First-principles data

| crystal | space group | case | method | remark | result | expt. |
|---|---|---|---|---|---|---|
| Ga5InAs4Sb2 | P3m1, #156 | - | HSE | - | calculated widest gap near the Fermi level 0.303 eV; calculated gap between filled and empty levels 0.303 eV | - |
| Y2Ni2O7 | Fd-3m | neutral O vacancy (next to 4 Y), 44-atom cell | r²SCAN | - | calculated widest gap near the Fermi level 0.559 eV; calculated gap between filled and empty levels 0.000 eV | - |
| ordered GaAs0.5Sb0.5 | Pmn21, #31 | - | HSE | - | calculated widest gap near the Fermi level 0.656 eV; calculated gap between filled and empty levels 0.656 eV | GaAs0.5Sb0.5 (alloy, F-43m): band gap 0.81 eV |
| MgC2 | P42/mnm, #136 | Ir_Mg, 1 in 16 | HSE | - | calculated widest gap near the Fermi level 2.675 eV; calculated gap between filled and empty levels 2.675 eV; net spin moment of the cell 1 μB | - |
| ordered PbSe0.625Te0.375 | R-3m, #166 | - | HSE | - | calculated widest gap near the Fermi level 0.922 eV; calculated gap between filled and empty levels 0.922 eV | - |
| CoCs3Cl5 | I4/mcm, #140 | Li_i^0, 36-atom cell | DD-RSH-CAM | doubtful | calculated widest gap near the Fermi level 3.807 eV | - |
| CdPb2SeTe2 | P3m1, #156 | V_Te^0 (next to 3 Cd and 3 Pb), 24-atom cell | HSE | - | calculated widest gap near the Fermi level 0.543 eV; calculated gap between filled and empty levels 0.207 eV | - |
| Mg8O2AsS5 | P1 | close pair | HSE | - | calculated widest gap near the Fermi level 2.173 eV; calculated gap between filled and empty levels 2.173 eV; interaction energy of the pair (negative for attraction) -1.349 eV | - |
| Sn6GeO8 | P63mc | - | GGA-PBEsol | - | calculated widest gap near the Fermi level 1.686 eV; calculated gap between filled and empty levels 1.686 eV | - |
| wurtzite-stannite Cu2ZnGeS4 | Pmn21 | Fe substituting for Cu, 1 in 8 | HSE | - | calculated widest gap near the Fermi level 0.999 eV; calculated gap between filled and empty levels 0.999 eV; net spin moment of the cell 3 μB; largest spin moment on one atom 2.781 μB | undoped Cu2ZnGeS4 (wurtz-stannite, Pmn21): band gap 2.25 eV (direct) |
| InCu3BaS4 | Ama2, #40 | - | OFR2 | - | calculated widest gap near the Fermi level 0.880 eV; calculated gap between filled and empty levels 0.880 eV | band gap 2.02 eV (UV-vis diffuse reflectance) |
| NaSeAsS | Cc, #9 | O_i^0, 32-atom cell | HSE | - | calculated widest gap near the Fermi level 1.671 eV; calculated gap between filled and empty levels 1.671 eV | - |